Computed values

FeZrTe (F-43m, No. 216) by r2SCAN meta-GGA => calculated band-gap energy 1.35 eV
Li<sub>2</sub>Bi<sub>2</sub>O<sub>5</sub> (C2/m, No. 12) by r2SCAN meta-GGA => density ρ 6.67 g/cm3, ΔE vs. competing phases 103 meV per atom, E<sub>coh</sub> 3.81 eV/atom, N(E<sub>F</sub>) 0.05 per eV per atom
LaAgTi<sub>2</sub>O<sub>6</sub> (R32, No. 155) by r2SCANh => calculated min. direct gap 2.71 eV, calculated band gap including spin-orbit coupling 2.58 eV, density ρ 6.29 g/cm3, ΔE vs. competing phases 41 meV per atom
La<sub>2</sub>Ti<sub>2</sub>O<sub>7</sub> pyrochlore by r2SCAN meta-GGA (remark: without LO-TO splitting) => highest-frequency Γ mode without LO–TO splitting 716 cm⁻¹
Ba<sub>3</sub>La<sub>4</sub>O<sub>9</sub> (R3, No. 146) by r2SCAN meta-GGA => bulk modulus B<sub>0</sub> 94 GPa
MgTe (Pnnm, No. 58) by r2SCAN+rVV10 => density ρ 3.74 g/cm3, E<sub>coh</sub> 3.15 eV/atom [measured: MgTe (phase not stated): cohesive energy = 571 kJ/mol (heats of formation); MgTe (wurtzite, P63mc): density = 3.85 g/cm³]
PbBiAsS (R3m), (11-20) surface by r2SCAN+rVV10 => specific surface energy 0.67 J m⁻²
Pb<sub>2</sub>Ac<sub>2</sub>O<sub>7</sub> (Fd-3m, No. 227) by r2SCAN meta-GGA => E<sub>f</sub> -2.31 eV/atom
chalcopyrite MgSiAs<sub>2</sub> (I-42d, No. 122) by DD-r2SCANH with spin-orbit coupling => calculated band-gap energy 1.96 eV [measured: band gap = 1.83 eV]
Rb<sub>3</sub>Cu<sub>5</sub>Se<sub>5</sub> (C222<sub>1</sub>, No. 20) by DFT (PBEsol) => density ρ 4.20 g/cm3, ΔE vs. competing phases 85 meV per atom, N(E<sub>F</sub>) 0.28 per eV per atom
RbGaSb<sub>4</sub> (Pnma, No. 62) by r2SCAN+rVV10 => cell volume per atom 33.7 A^3/atom
Sr<sub>3</sub>BiN (Pm-3m, No. 221), temperature: 900, bands: hse06, carriers: holes, doping: 19 by strained cells' levels (r2SCAN, without spin-orbit coupling) => deformation potential E<sub>def</sub> of the valence band 2.6 eV
CsMnP (P4/nmm) by r2SCAN+rVV10 => shear modulus μ 21 GPa, elastic modulus (E) 50 GPa
C15 LaRh<sub>2</sub> by linear response in r2SCAN => electron-phonon coupling strength 0.31
WRe3Co (Amm2) by r2SCAN meta-GGA => bulk modulus B<sub>0</sub> 325 GPa
NaLi<sub>2</sub>Zr<sub>3</sub>Se<sub>4</sub>S<sub>2</sub> (Fddd, No. 70) by r2SCAN meta-GGA => width of the energy window where the principal components of Re ε differ in sign 0.69 eV, metric chroma (C*) 5, CIE 1976 lightness (L*) 51, a* (+ red, − green) 2, CIE 1976 colour parameter b* -5, lowest plasma energy E<sub>p</sub> over electric-field directions 1.73 eV